Computed values

[PBEsol] 2H-gallium(III) antimonide (remark: without LO-TO splitting): highest optical phonon frequency at Γ = 222 cm⁻¹; vs measured: GaSb (F-43m): highest zone-centre phonon = 226 cm⁻¹ (by Raman scattering, on a bulk sample)
[r2SCAN] BaNi₂O₈P₂ (R3̄), +1.5% biaxial (101̄0) strain at constant perpendicular cell length: largest atomic spin magnetic moment = 1.692 Bohr magnetons; vs measured: unstrained BaNi2O8P2 (R-3): ordered moment = 2 μB (for Ni, 4.2 K, neutron diffraction)
[PET-OMat-S+D3(BJ) (machine-learned potential)] CdHgZnSe3 (P3m1): lowest zone-centre optic mode frequency (negative when imaginary) = 18.36 cm⁻¹
[PBE] Al₃As₃Bi₂In₃Sb (Cm): theoretical energy gap = 0.00 eV
[PET-OMat-S (machine-learned potential)] AlC₂HgSc₆ (P4/mmm), (001)-plane biaxial strain: -1.5%: strain energy Es = 5.743 meV atom⁻¹, average in-plane normal stress (+ tensile, − compressive) = -3.409 GPa
[PBE] Hf₂S₆Zr, sheet, biaxial in-plane strain ε = -0.75% (remark: doubtful): effective mass of electrons = 0.43 m_e
[PBE] Co₄Fe₂GeIn (R3̄m): ρ = 8.812 g/cm³, average nearest-neighbour interatomic distance = 2.448 Å, lattice parameter along the a axis = 4.137 Å, c-axis length = 20.40 Å, ⟨dNN⟩ (Ge site, 8-fold coordination) = 2.480 Å
[PET-OMAD-S (machine-learned potential)] Nb4AsP3 (C2): formation enthalpy = -1.00 eV per atom
[PBE] TiAl (titanium monoaluminide) (P6̄m2), (0001)-plane biaxial strain: -1%: near-Fermi-level density of states (DOS, window half-width ≈ 0.2 eV) = 1.234 states/eV per atom, average vF = 2.965 10⁵ m/s, strain energy Es = 2.472 meV atom⁻¹, average in-plane normal stress (+ tensile, − compressive) = -2.011 GPa
[PET-OMat-S+D3(BJ) (machine-learned potential)] LiAlI₄ (lithium aluminum iodide) (Pban): volume = 37.1 Å³ per atom
[PBEsol] AgCaLiS₂ (I4̄m2): ρ = 3.394 g/cm³, average nearest-neighbour interatomic distance = 2.727 Å, lattice parameter along the a axis = 4.152 Å, c-axis length = 12.43 Å, ⟨dNN⟩ (Ca site, 4-fold coordination) = 2.575 Å
[PET-OMat-S (machine-learned potential)] GeSi14C (P3m1): lowest zone-centre optic mode frequency (negative when imaginary) = 51.81 cm⁻¹
[revPBE] La₂LiNiSb₄ (P4̄m2): near-Fermi-level density of states (DOS, window half-width ≈ 0.2 eV) = 0.419 states/eV per atom
[PET-MAD-S 1.6 (machine-learned potential)] Cu₂FN (P4̄m2) (remark: without LO-TO splitting): highest optical phonon frequency at Γ = 662 cm⁻¹
[spline MEAM (force field)] Ti (titanium) (P6/mmm), uniaxial strain ε = +1% along [112̄0]: volume = 17.3 Å³ per atom; vs measured: unstrained Ti (P63/mmc): volume = 17.66 Å³/atom (diffraction)
[SevenNet-l3i5+D3(BJ) (machine-learned potential)] PbZn3Se2Te2 (Cm), +1.2% biaxial strain in the (010) plane: strain energy Es = 1.384 meV atom⁻¹, average in-plane normal stress (+ tensile, − compressive) = 0.662 GPa
[PBE] chalcopyrite cadmium silicon diphosphide, in the CdSiAs₂ lattice: effective mass of electrons = 0.08 m_e
[MACE-MPA-0 (machine-learned potential)] GeSc₂Si (Amm2), (001)-plane biaxial strain: +0.5%: volume = 18.8 Å³ per atom
[PBEsol] Ba₂LaCu₃O₇ (LaBCO) (Pmmm), (001)-plane biaxial strain: +1% (remark: doubtful): near-Fermi-level density of states (DOS, window half-width ≈ 0.4 eV) = 0.380 states/eV per atom, strain energy Es = 2.029 meV atom⁻¹
[PET-OMat-S (machine-learned potential)] K4Na4SiGe3As8 (C2): volume = 29.0 Å³ per atom
[PBE] ferberite (ferrous tungstate): lattice parameter along the a axis = 4.724 Å, b-axis length = 5.742 Å, c-axis length = 4.991 Å, ρ = 7.450 g/cm³, average nearest-neighbour interatomic distance = 1.908 Å, β (conventional cell) = 90.39 °; vs measured: a = 4.725, b = 5.696, c = 4.95 Å (neutron powder diffraction, on the paper's own axes), density = 7.5 g/cm³
[PW91] VSiC2 (P3m1): magnetic moment = 0.07 μ_B/atom
[LDA] ZnSiN₂ (zinc silicon nitride) (P6̄m2): near-Fermi-level density of states (DOS, window half-width ≈ 0.2 eV) = 0.272 states/eV per atom, average vF = 5.168 10⁵ m/s
[PBEsol] ZrS2 (I41/amd): volume = 23.0 Å³ per atom